Simulation summary

| Crystal | Symmetry | Case | Functional | Remark | Result | experimental value |
|---|---|---|---|---|---|---|
| HfTi2PtAu2Al3 | Amm2 | - | optB88-vdW | - | volume 17.2 Å³ per atom | - |
| Rb2PdHg2Cl8 | C2/m, No. 12 | sheared by +1.5% between the [010] and [001] axes | DFT-HSE06 | - | computed smallest direct gap 3.392 eV | - |
| TiCrNiAl | F-43m | - | DFT-r2SCAN | doubtful: the gap is so narrow that the bands may be crossed or inverted | computed band gap 0.08 eV | - |
| In3GaP4 | Amm2 | - | DFT-HSE06 | doubtful: it includes the strain energy of another functional's geometry | energy of mixing from GaP and InP in the P42/mnm structure 20.91 meV/atom | - |
| chalcopyrite CuInS2 | - | +1.5% isotropic strain within the (001) plane | vdW-DF-cx | - | volume 21.6 Å³ per atom | unstrained CuInS2 (I-42d): volume = 21.04 Å³/atom (diffraction) |
| GdPd2In | Fm-3m | - | PET-OMat-S (machine-learned potential) | - | volume 20.1 Å³ per atom | volume = 19.27 Å³/atom (diffraction) |
| HfTiGe2O8 | I-4 | - | HSE06+BSE | - | binding energy of the lowest direct exciton 0.628 eV; energy of the lowest bright exciton 3.722 eV; refractive index at 589 nm with excitons 2.315 | - |
| LuScSe2 | P4/mmm, No. 123 | - | PET-OMat-S (machine-learned potential) | - | lowest optical phonon at the zone centre (negative if imaginary) -30.87 cm⁻¹ | - |
| BaNiF6 | R-3m | -1% uniaxial strain along [1-100] | DFT-PBEsol | - | static dielectric constant 9.2 | - |
| HgMg3Se3Te | P3m1 | +2.4% biaxial strain in the (11-20) plane | B3LYP+SOC | - | volume 30.4 Å³ per atom | - |
| Cs2NaCdF6 | Fm-3m, No. 225 | pressurized to 4 GPa | DFT-PBEsol | - | lowest optical phonon at the zone centre (negative if imaginary) 76.52 cm⁻¹ | - |
| BaCu2 | Cmmm | - | DFT-PBEsol | - | volume 23.4 Å³ per atom | - |
| ZnGeN2 | R-3m | -1% biaxial strain in the (10-10) plane | DFT-HSE06 | - | computed band gap 2.08 eV | unstrained ZnGeN2 (Pna21): band gap = 3.2 eV |
| AlClBrI | P2_1/m, No. 11 | - | r2SCAN+D3(BJ) | - | formation energy -1.27 eV per atom | - |
| BaPdNiAl | R3m, No. 160 | - | DFT-HSE06 | - | lowest optical phonon at the zone centre (negative if imaginary) 54.09 cm⁻¹ | - |
| CaPbF6 | R-3, No. 148 | - | DFT-r2SCAN | - | density 4.438 g/cm³; mean distance to the nearest neighbour 2.094 Å; mean distance from the Ca site to its 6 nearest neighbours 2.254 Å | - |
| alpha-CdSO4 | - | pressurized to 8 GPa | DFT-HSE06 | - | computed band gap 5.66 eV | - |
| Zn3Si | P6_3/mmc, No. 194 | fixed Cu3Si cell | DFT (LDA) | - | computed band gap 0.00 eV | - |
| Ru | R-3m, No. 166 | - | DFT (LDA) | - | computed band gap 0.00 eV | Ru (P63/mmc): band gap = 0 eV (a metal, no gap) |
| RuPdNi2 | P4/mmm | - | DFT-HSE06 | doubtful: a missing or small moment may come from starting with too little spin, or none | volume 12.3 Å³ per atom | - |
| WMo2AlC2 | P6_3/mmc, No. 194 | - | DFT-PBEsol | - | lowest optical phonon at the zone centre (negative if imaginary) 43.36 cm⁻¹ | - |
| PdSi2 | Fm-3m, No. 225 | - | HSE12+SOC | - | computed band gap 0.00 eV | - |
| TiReSeTe3 | P3m1, No. 156 | - | DFT-PBEsol | doubtful | net magnetic moment 0.01 μB per atom | - |
| eta-AuSn4 | Ccce | - | TM | - | volume 24.5 Å³ per atom | AuSn4 (Aea2): volume = 24.84 Å³/atom (diffraction) |
| Y6AlGaCN | F-43m | - | DFT-HSE06 | - | volume 22.2 Å³ per atom | - |
| SnAlSe | P4/nmm | - | DFT-HSE06 | - | lowest optical phonon at the zone centre (negative if imaginary) -86.58 cm⁻¹ | - |
| Te4As3PI4 | P3m1, No. 156 | uniaxial [1-100] strain of +2.4% | ωB97X | - | computed band gap 4.74 eV | - |
| Mg2ZrPt4Ge | P4/mmm, No. 123 | - | SevenNet-0 (machine-learned potential) | doubtful: the cell is unstable against strain in DFT | shear modulus (Hill average) 20.16 GPa; Young's modulus (Hill average) 58.04 GPa; elastic constant C11 195.6 GPa; elastic constant C12 116.8 GPa; elastic constant C13 163.1 GPa; elastic constant C33 209.5 GPa | - |
| La3GeTe2 | P-3m1, No. 164 | - | DFT-PBEsol | - | elastic constant C33 78.67 GPa; elastic constant C44 49.71 GPa; Drude plasma energy (mean over directions) 3.243 eV; Drude plasma energy (in the basal plane) 3.271 eV; Drude plasma energy (along c) 3.187 eV; resistivity times mean free path, ρλ (mean over directions) 27.34 10⁻¹⁶ Ω m² | - |
| AgHfPO5 | C2/c, No. 15 | - | MACE-MPA-0 (machine-learned potential) | - | volume 13.7 Å³ per atom | - |
| In3BSbAs3 | R3m, No. 160 | - | PET-OMat-S (machine-learned potential) | - | elastic constant C44 25.47 GPa; Poisson's ratio (Hill average) 0.276; Vickers hardness (empirical estimate) 4.296 GPa; longitudinal speed of sound in a polycrystal 4.114 km/s; transverse speed of sound in a polycrystal 2.288 km/s; elastic Debye temperature 253.5 K | - |
| Ga6As5Sb | Pmm2, No. 25 | - | PET-OMat-S+D3(BJ) (machine-learned potential) | - | bulk modulus 63 GPa | - |